- BaCd5 (P6/mmm): phonons alone in r²SCAN, at 300 K electron mean free path λ at 300 K (r2SCAN) 7.2 nm
- Hg3TeF6 (R-3): rev-vdW-DF2 E_form -1.51 eV per atom
- antimony selenoiodide (SbSeI) (No. 156): r²SCAN+rVV10 density 5.53 g/cm^3, energy above the convex hull of competing phases 47 meV per atom, E_coh 2.64 eV per atom [expt.: SbSeI (Pnma): density 5.88 g/cm³ (298 K, X-ray)]
- Li6Ir7Al16 (No. 225): DFT-r2SCAN average volume per atom 15.5 Å3/atom
- Rh2BH (No. 194): isotropic Eliashberg theory in PBEsol T_c (isotropic Migdal–Eliashberg) 0.4 K
- KNa2Cu3Sb2 (No. 166), temperature: 600, bands: hse06, doping: 20: Boltzmann transport at a constant relaxation time (r²SCAN's bands fitted to HSE06's, with spin-orbit coupling) CRTA Seebeck coefficient α at an n-type carrier density of 10²⁰ cm⁻³ and 600 K -227 μV K⁻¹, electron conductivity effective mass m*_c (n = 10²⁰ cm⁻³, T = 600 K) 0.32 m_0, Fermi surface complexity factor at 600 K for an electron concentration of 10²⁰ cm⁻³ 8.3, n-type PF_max (600 K, τ = 10 fs) 53.0 μW/(cm K²), peak thermoelectric power factor (PF) for electrons along the most favorable axis at 600 K with a constant relaxation time of 10 fs 75.0 μW/(cm K²), n-type power factor anisotropy at 600 K (best-axis peak over worst-axis value at the same doping) 8.4
- NbSbS2 (No. 194): DFT-r2SCAN solar absorptance of a flat surface 45 %, −ε_1/ε_2 at 633 nm 0.11, optical reflectance for 633 nm light 53 %, visible light transmission (VLT) at 10 nm film thickness 33 %
- lithium aluminum telluride (LiAlTe2) (No. 122): DFT-r2SCAN density 3.97 g/cm^3, energy above the convex hull of competing phases -57 meV per atom, E_coh 3.28 eV per atom
- KBaP (No. 62): r²SCAN+rVV10 density 3.09 g/cm^3, energy above the convex hull of competing phases 22 meV per atom, E_coh 3.12 eV per atom
- ReNiRu2 (No. 25): DFT-r2SCAN density 14.10 g/cm^3, E_coh 6.16 eV per atom, density of states at the Fermi level 0.778 per eV per atom
- tetragonal CsN3 (I4/mcm): DFT-r2SCAN E_form -0.19 eV per atom [expt.: formation enthalpy -9.92 kJ/mol, or -0.0257 eV/atom]
- Ce2MnN3 (No. 71): DFT-r2SCAN highest magnetic moment on any atom 2.58 μ_B, saturation magnetic polarisation J_s 0.00 T, magnitude of the spin polarization at the Fermi level 0.0 %, lowest energy among non-FM spin configurations, referenced to FM -124 meV per magnetic atom
- CaMgTl (P-62m): DFT-r2SCAN E_form -0.38 eV per atom
- LiSi8 (No. 121): DFT-r2SCAN E_form 0.07 eV per atom
- Ba3H2I4 (No. 11): r²SCAN+rVV10 density 4.79 g/cm^3, energy above the convex hull of competing phases 85 meV per atom, E_coh 3.50 eV per atom
- LiPb3 (Pm-3m): isotropic Eliashberg theory in PBEsol T_c (isotropic Migdal–Eliashberg) 4.7 K
- rubidium tetrafluoroborate (RbBF4) (No. 121): r²SCAN+rVV10 lowest Γ-point optical vibrational wavenumber 22 cm^-1, highest Γ-point phonon frequency including LO–TO splitting 1130 cm^-1
- magnesium hydride (MgH2) (No. 205): r²SCAN+rVV10 total magnetic moment per atom 0.00 μB/atom
- Ba3Ge3I2 (C2/m): r²SCAN+rVV10 maximum Drude plasma frequency 2.54 eV, maximum-to-median ratio of the three principal plasma frequencies 1.4
- alpha-PbO2-type titanium dioxide: r²SCAN+rVV10 ε(0) 60.1 [expt.: TiO2 (rutile, P42/mnm): static permittivity 173 (single crystal, along the principal crystal axis)]
- BaPdPtO4 (Pnma), temperature: 300: Boltzmann equation in PET-MAD, on a structure that the potential relaxed and DFT didn't isotropic average of the lattice thermal conductivity κ_l at 300 K from MLP-based BTE calculations 9.20 W/m·K, largest eigenvalue of the κ_l tensor at 300 K (MLIP + BTE) 16.96 W/m·K, κ_L along the lowest-κ direction at 300 K (MLIP, BTE) 3.50 W/m·K, ratio of κ_L along the most conductive direction to that along the least conductive at 300 K (Boltzmann transport, ML interatomic potential) 4.85, Tr(κ_L)/3 of the isotope-pure crystal at 300 K from the phonon Boltzmann equation with an ML interatomic potential 9.43 W/m·K, mode-averaged relative phonon linewidth ⟨Γ/ω⟩ (MLFF + BTE, 300 K) 0.8 %
- PaBeC (No. 63): DFT-r2SCAN E_form -0.37 eV per atom
- CaYGa2Si2 (No. 187): DFT-r2SCAN solar absorptance of a flat surface 49 %, −ε_1/ε_2 at 555 nm 0.00, optical reflectance for 555 nm light 48 %, visible light transmission (VLT) at 10 nm film thickness 27 %, polarised reflectance contrast ΔR at 555 nm 5 points, ratio of the second-largest to the largest principal plasma energy 1
- palladium hydride (PdH) (No. 131): DFT-r2SCAN average volume per atom 9.4 Å3/atom [expt.: PdH (Fm-3m): volume 8.12 Å³/atom (diffraction)]
- InAl3(BO3)4 (No. 155), temperature: 300: DFT-r2SCAN lattice thermal conductivity along the c axis at 300 K (BTE, r2SCAN) 10.61 W/m·K
- zirconium selenite (Zr(SeO3)2) (No. 4): DFT-r2SCAN (remark: without LO-TO splitting) highest optical phonon frequency at Γ 920 cm^-1
- LaRu2P2 (No. 139), compare: elements: RPBE V_RPBE 18.19 Å3/atom, E_form (GGA-RPBE) -1.018 eV per atom
- TlHoS2 (No. 166), temperature: 300, carriers: holes, doping: 19: strained cells' stresses (PBEsol) longitudinal modulus M passed to AMSET 93 GPa
- Sc2CoCu (P4/mmm): r²SCAN+rVV10 (remark: the magnetic order is undecided) total magnetic moment per atom 0.00 μB/atom
- Na2PdC2 (No. 164): an independent-particle absorption spectrum (r²SCAN+rVV10, shifted to HSE06's gap) optical anisotropy Δn (589 nm) 1.278, 589 nm refractive index 3.44, calculated absorption onset offset E_onset − E_g 0.47 eV
- RaOs4Sb12 (No. 204): DFT-r2SCAN total magnetic moment per atom 0.00 μB/atom
- AlB2-type HfB2 (P6/mmm): DFT-PBEsol thermal pressure coefficient at 300 K (PBEsol) 3.76 MPa/K, absolute value of the mean linear thermal expansion coefficient at 300 K (PBEsol) 4.9 ppm/°C